Calculated properties

Experiment gives Sr2FeTaO6 (alloy, Pnma) a band gap of 2.08 eV (nanostructure, diffuse reflectance). We ran HSE06 on Sr<sub>2</sub>FeTaO<sub>6</sub> (Fm-3m) and found that its theoretical E<sub>g</sub> is 3.7 eV.
When Rb<sub>2</sub>NpSnTe<sub>4</sub> (P2/m) is calculated with r²SCAN+rVV10, the hole band mass in a direction inclined at 6° to [100] is 0.49 m₀, the effective hole mass parallel to b is 1.6 m₀ and the valence-band hole effective mass at an angle of 6° to the reciprocal axis c* is 5.0 m₀.